HfNb2O12Sr4Ti (#139) was studied in WC, where its volume equals 12.9 Å³/atom.

Experimentally, GaI3O9 (P63) has a volume of 14.56 Å³/atom (290 K, diffraction). Within DFT (PBEsol), GaI3O9 (#173) is found to have a volume of 14.2 Å³/atom.

Within r2SCAN meta-GGA, K2NaNb2O9Ta (#6) is found to have a volume of 12.7 Å³/atom.

Within MACE-MPA-0 (machine-learned potential), ZrMoN2 (P-6m2) (remark: doubtful: it relaxed to a cell whose proportions differ from the given one's by over 8%) is found to have a volume of 11.2 Å³/atom.

Within DFT (PBEsol), Mo2Si6Ti (#21) is found to have a volume of 13.4 Å³/atom.

Within PET-MAD-S 1.6 (machine-learned potential), TaNb3As3P (P1) is found to have a volume of 17.1 Å³/atom.

Within DFT (PBEsol), Ga3NP2 (#36) is found to have a volume of 16.7 Å³/atom.

CrN3Ti2 (#12) was studied in DFT (PBE), where its volume equals 9.3 Å³/atom.

Within DFT (PBE), LuO7ScSi2 (#5) is found to have a volume of 12.2 Å³/atom.

Within DFT (PBEsol), Al2O4Sn (#40) is found to have a volume of 14.0 Å³/atom.

Within GFN1-xTB (tight binding), Si4Ge3Sn (P3m1) is found to have a volume of 23.9 Å³/atom.

Within DFT (PBEsol), ordered Al0.5Ga1.5O3 (#6) is found to have a volume of 10.0 Å³/atom.

Within DFT (PBE), Be2CaP2 (#12) is found to have a volume of 16.0 Å³/atom.

ordered Al0.75In1.25O3 (#1) was studied in SevenNet-0 (machine-learned potential), where its volume equals 10.9 Å³/atom.

Measurements on GeLi2O3 (Cmc21) find a volume of 10.66 Å³/atom (diffraction). GeLi2O3 (#36) was studied in DFT (PBE), where its volume equals 11.0 Å³/atom.

Within r2SCAN meta-GGA, Ba3Ge7Pb2 (#12) is found to have a volume of 27.5 Å³/atom.

Within DFT (PBEsol), Pb2Se2SnTe (#71) is found to have a volume of 29.2 Å³/atom.

Measurements on Te (P3121) find a volume of 33.94 Å³/atom (diffraction). Te (#221) was studied in WC, where its volume equals 31.2 Å³/atom.

PbSnTe2 (#166) was studied in DFT (PBE), where its volume equals 33.9 Å³/atom.

Within DFT (PBE), CGe4Si3Sn2 (#8) is found to have a volume of 21.8 Å³/atom.

Within PET-OMat-S (machine-learned potential), BInN4Sc2 (#8) is found to have a volume of 14.2 Å³/atom.

O3SSn2 (#166) was studied in MACE-MPA-0 (machine-learned potential), where its volume equals 17.1 Å³/atom.

Experimentally, CdSiO3 (P21/c) has a volume of 12.62 Å³/atom (293 K, diffraction). CdSiO3 (C2/m) was studied in SevenNet-l3i5+D3(BJ) (machine-learned potential), where its volume equals 12.1 Å³/atom.

Within MACE-MPA-0 (machine-learned potential), Co2GeS2Se (#4) is found to have a volume of 14.8 Å³/atom.

As3In5PSb (#160) was studied in PET-MAD-S 1.6 (machine-learned potential), where its volume equals 29.1 Å³/atom.

AlMg3Si8 (#166) was studied in PET-OMat-S (machine-learned potential), where its volume equals 19.1 Å³/atom.

In the lab, P2Zn (P43212) shows a volume of 19.82 Å³/atom (diffraction). P2Zn (#98) was studied in PBE+D3, where its volume equals 18.6 Å³/atom.

CdI3Mg2P (#123) was studied in PET-OMat-S (machine-learned potential), where its volume equals 28.9 Å³/atom.

ordered Sn0.5Ge0.5 (#186) was studied in SevenNet-0 (machine-learned potential), where its volume equals 30.0 Å³/atom.

CoNi4Si10 (#12) was studied in DFT (PBE), where its volume equals 13.2 Å³/atom.

Within DFT (PBEsol), CMoN2Ta2 (#6) is found to have a volume of 10.5 Å³/atom.

Within Tersoff (force field), ordered Si0.75Ge0.25 (#115) is found to have a volume of 20.6 Å³/atom.